Calculated properties

At the DFT-r2SCAN level, CeRhGe3 (I4mm) shows an E_f of -0.76 eV atom⁻¹.

According to DFT-r2SCAN, langasite-type BTGS has a total magnetic moment per atom of 0.00 μB per atom.

According to r²SCAN+rVV10, CoSnF6 (cobalt tin fluoride) (R-3) has an atomic volume of 12.7 Å^3/atom. In the lab, CoSnF6 (R-3) shows a volume of 13.65 Å³/atom (diffraction).

At the r²SCAN+rVV10 level, the (110) surface of NaAlO2 (Pna21) shows a γ_surf of 1.49 J m⁻².

At the r²SCAN+rVV10 level, Y3GaN (yttrium gallium nitride) (Pm-3m) shows a crystal density of 5.52 g cm⁻³, an E_hull (compound itself excluded from the hull) of -16 meV/atom, a cohesive energy per atom of 5.33 eV atom⁻¹ and a density of states at the Fermi level of 0.37 per eV per atom.

According to DFT-r2SCAN, HfZr2Si2 (hafnium zirconium silicide) (P4/mbm) has a bulk elastic modulus of 142 GPa.

According to DFT-r2SCAN, the (1 1 3) surface of La-Co-Al compound La3Co2Al3 (Cmcm) has a γ_surf of 1.05 J m⁻².

According to r²SCAN+U, Rb16Fe15TiF48 (rubidium iron titanium fluoride) (I4/mmm) has a total magnetic moment per atom of 0.03 μB per atom.

At the G0W0 with spin-orbit coupling level, Ba3ZnON2 (P4/mmm) shows a computed Eg of 1.31 eV.

According to DFT-r2SCAN, Zr3NbC2N2 (R-3m) has a total magnetic moment per atom of 0.00 μB per atom.

At the r²SCAN+rVV10 level, La3CuSi2 (Pnma) (no spin) shows an E_f of -0.63 eV atom⁻¹.

According to DD-RSH-CAM with spin-orbit coupling, gurimite (barium orthovanadate) has a computed bandgap difference (lowest direct − fundamental, DD-RSH-CAM) of 0.17 eV.

At the DFT-r2SCAN level, Mn7GaN2 (Fm-3m) shows a site magnetic moment (max.) of 3.81 μ_B, a saturation magnetisation μ_0M_s of 0.00 T, a spin polarization ratio at the Fermi energy (absolute value) of 0.00 % and an energy of the lowest non-ferromagnetic order relative to the ferromagnetic state of -95 meV per magnetic atom. Experimentally, Mn3.5Ga0.5N (alloy, perovskite, Pm-3m) has a saturation moment per atom of 0.143 μB (0 K).

At the DFT-r2SCAN level, dilute-limit Sn incorporation in PtSi2 (platinum silicide) (Pnnm) shows a Sn solution enthalpy of 0.60 eV, an enthalpy of solution of Sn at saturation of 0.60 eV and a lattice volume change per dissolved tin atom of 9.1 Å3.

At the the study of adsorption in HSE06 (starting from r²SCAN's structures) level, the (0 0 1) surface of ScHf4N6 (scandium hafnium nitride) (Cmcm) shows an energy of adsorption of CO from the Heyd–Scuseria–Ernzerhof (HSE06) functional of -1.396 eV.

According to r²SCAN+rVV10, the Nb-Au compound Nb3Au2 (I4/mmm) has an E_f of -0.20 eV atom⁻¹.